Calculated properties

Al5P4As [Imm2], at 8 GPa by optB88-vdW => theoretical band gap Eg 1.37 eV
Nb5In3 [Cmmm] by HSE12s => theoretical band gap Eg 0.00 eV
La3LuP3Sb3Y2 [Cm, monoclinic] by optB88-vdW => theoretical band gap Eg 0.00 eV
Ir2PdSi2 [P4/mbm, tetragonal], on the lattice of Co2PdSi2 by r2SCAN meta-GGA => theoretical band gap Eg 0.00 eV
O2Si [Pna21, orthorhombic] by PBEsol+D3(BJ) => theoretical band gap Eg 5.93 eV [measured: O2Si (phase not stated): band gap = 9.0 eV (indirect)]
RuZr [R-3m] by PBEsol+DMFT => theoretical band gap Eg 0.00 eV
GePRu2Sc [I4mm, tetragonal], on the lattice of LaRu2GeP by HSE06 hybrid DFT => theoretical band gap Eg 0.00 eV
Br2Cl4Cs2Zr [C2/m, monoclinic] by HSE06 hybrid DFT => theoretical band gap Eg 4.51 eV
GeO6SnTi [P312, trigonal] by revPBE0 => theoretical band gap Eg 4.94 eV
GeNi2Si5Sr2 [Amm2, orthorhombic], at 6 GPa by r2SCAN meta-GGA => theoretical band gap Eg 0.00 eV
FrLiCuPo2 [I-4m2] by HSE06 hybrid DFT => theoretical band gap Eg 0.00 eV
HgMgTe2 [Pmn21, orthorhombic] by HSE06 hybrid DFT => theoretical band gap Eg 1.07 eV
Co3Si [Pm-3m, cubic], -0.75% biaxial strain in the (111) plane by HISS => theoretical band gap Eg 0.00 eV [measured: unstrained Co3Si (phase not stated): band gap = 0 eV (metallic, no gap)]
IrRu [P3m1, trigonal] by HSE06 hybrid DFT => theoretical band gap Eg 0.00 eV
HfOHI [R-3m] by HSE06+D3(BJ) => theoretical band gap Eg 3.12 eV
Co2FeGa [P4/mmm] by GGA-PBEsol => theoretical band gap Eg 0.00 eV [measured: Co2FeGa (Fm-3m): band gap = 0 eV (metallic, no gap)]